At the HSE06 hybrid DFT level, Ca4Sb2S in I-42d (+0.5% biaxial strain in the (001) plane) shows a volume of 29 Å³/atom.
According to HSE06 hybrid DFT, Pb2S5Zn3 in R3m, rhombohedral has a volume of 25 Å³/atom.
According to optB88-vdW, MgHf2Pt4Zn in R-3m has a volume of 17 Å³/atom.
According to vdW-DF-cx, Cs2LiBiCl6 in Fm-3m has a volume of 29 Å³/atom.
According to HSE06+D3, ε-InSe has a volume of 30 Å³/atom.
According to PET-OMat-S (machine-learned potential), ordered Cd0.5Zn0.5Te in R3m, rhombohedral (-1% isotropic strain within the (0001) plane) has a volume of 32 Å³/atom.
At the PET-OMat-S (machine-learned potential) level, MoRu5 in Cmmm, orthorhombic (-1% isotropic strain within the (001) plane) shows a volume of 14 Å³/atom.
At the r2SCAN meta-GGA level, Ge3NiY2 in P6/mmm, hexagonal (+3% isotropic strain within the (11-20) plane) shows a volume of 20 Å³/atom.
At the PET-MAD-S 1.6+D3(BJ) (machine-learned potential) level, Al7As6GaP2 in Pm, monoclinic (-2% isotropic strain within the (100) plane) shows a volume of 21 Å³/atom.
Measurements on Br4C (C2/c) find a volume of 31.88 Å³/atom (diffraction). At the rVV10 level, Br4C in I-42m, tetragonal shows a volume of 29 Å³/atom.
At the DFT-LDA level, BiInSe2 in R3m, rhombohedral (uniaxial strain ε = +0.5% along [1-100]) shows a volume of 27 Å³/atom.
According to HSE06 hybrid DFT, Ni2CoCuIn8 in P422 has a volume of 19 Å³/atom.
Experimentally, O6Sb2Sr (P-31m) has a volume of 14.35 Å³/atom (294 K, diffraction). At the MACE-MPA-0 (machine-learned potential) level, PbSb2O6-type O6Sb2Sr in P-31m, trigonal shows a volume of 15 Å³/atom.
According to DFT (PBEsol), Ag3InSn2 in P6/mmm, hexagonal has a volume of 23 Å³/atom.
According to r2SCAN meta-GGA, Hf4AlC3 in P63/mmc (-1% biaxial strain in the (11-20) plane) has a volume of 14 Å³/atom.
According to HSE06 hybrid DFT, Co4N12P6S in I-43m, cubic (remark: not the ground state) has a volume of 12 Å³/atom.